DFT results

formula; symmetry; case; functional; remark; result; experiment
Ni2Mn3O8(012) surface; Pmn21; -; r2SCAN+U+rVV10; may be polar; surface energy 1.6 J/m²; -
GaAs(110) surface; -; -; r²SCAN; -; "semilocal ionisation energy 5.12 eV; semilocal electron affinity 4.17 eV"; ionisation energy 5.56 eV (single crystal, (110) face, cleaved surface, photoelectric yield), electron affinity 4.07 eV (single crystal, (110) face, photoelectric threshold minus gap)
Al5Ge; Cmmm; interstitial B; r²SCAN; -; "binding energy of one added B atom -1.06 eV; volume that one added B atom takes up 11.1 Å³; change of the cell's net moment with one B atom added 0.00 μB"; -
Y5GeS4; I4/m; -; r2SCAN+rVV10; -; computed band gap 0.0 eV; -
MgTe; F-43m; -; r2SCAN+rVV10; -; computed least direct gap 3.07 eV; band gap 3.4 eV (zincblende, direct, low temperature)
LaNdSe3; Pnma; -; r2SCAN+rVV10; 4f moments left out; net moment 0.0 μB per atom; -
InSb15Br48(110) surface; Cm; -; r2SCAN+rVV10; -; surface energy 0.2 J/m²; -
warwickite-type MgGaO(BO3); -; -; HSE06; without LO-TO splitting; top optical phonon 1477 cm⁻¹; -
Ca2Fe7O11(110) surface; C2/m; -; r2SCAN+U+rVV10; -; surface energy 1.4 J/m²; -
Zr3O4Te2; I4/mmm; (001) surface; r²SCAN; -; surface energy 0.0 J/m²; -
Cs2KZrOF5; I4mm; -; r²SCAN; -; net moment 0.0 μB per atom; -
Sc2AgS(111) surface; Cmcm; -; r²SCAN; -; work function 3.4 eV; -
Sr2BN2I; P21/m; -; r²SCAN; -; volume 24 Å³ per atom; volume 23.97 Å³/atom (diffraction)
TmIrO4; P21/c; -; r²SCAN; -; energy of formation -2.2 eV per atom; -
Y3Al; Pm-3m; -; r²SCAN; -; volume 28 Å³ per atom; -
Cs2NaYCl6; Fm-3m; -; HSE06; -; computed band gap 6.5 eV; -
In2AlP3; Imm2; (010) surface, against: InP; DD-RSH-CAM, as a correction to r2SCAN; -; "ionisation energy by DD-RSH-CAM 5.74 eV; electron affinity by DD-RSH-CAM 3.52 eV"; -
Sr26MnO27; Fm-3m; -; r2SCAN0; -; computed band gap 5.3 eV; -
Zr4TiN5(001) surface; I4/m; -; r²SCAN; -; work function 2.2 eV; -
CdGa2Cl8; Pc; -; r2SCAN+rVV10; -; net moment 0.0 μB per atom; -
SrTi2O5; Pnma; -; HSE06; -; "computed least direct gap 4.79 eV; density 4.19 g/cm³; energy above competing phases 5 meV/atom"; -
CsGaS3; P21/c; -; HSE06; -; computed least direct gap 3.72 eV; band gap 2.78 eV (powder, optical absorption edge)
CdZn4TeSe4; I-4m2; -; r2SCAN+rVV10; -; computed band gap 1.4 eV; -
KSCN; Pbcm; -; HSE06; -; computed band gap 5.2 eV; -
Sr2Al6O11; Pnnm; interstitial Cl; r2SCAN, against HSE06's band edges; -; "defect's acceptor level, above the valence-band top 2.03 eV; defect's deepest level, from the nearer band edge 2.03 eV"; -
behierite (TaBO4); -; gap: G0W0, wavelength: 589, thickness: 500; r2SCAN with independent particles and G0W0's gap, at long wavelengths; -; "long-wave refractive index by independent particles 2.06; long-wave birefringence by independent particles 0.064"; -
Cu2ZnIn2S5; Cm; Ni atom occupying an In lattice site; the study of a defect (r2SCAN, against HSE06's band edges); -; defect's formation energy in mid-gap, under the growth that favours it 0.18 eV; -
Zr3GeN; Cmcm; (110) surface, sites: 1; RPA, on RPBE's structures; -; adsorption energy of H in the RPA -1.39 eV; -
HgIn2SiAs4; I-42m; -; HSE06+D3; -; computed band gap 0.7 eV; -
O3-NiO2; -; -; r2SCAN+U, of the electrons alone, at long wavelengths; -; "birefringence 1.601; refractive index 2.976"; -
BaRhBi; Pnma; -; r²SCAN; -; volume 27 Å³ per atom; -
LaP5; P21/m; -; r²SCAN; -; "density 3.68 g/cm³; energy above competing phases -14 meV/atom; cohesive energy 4.18 eV/atom"; -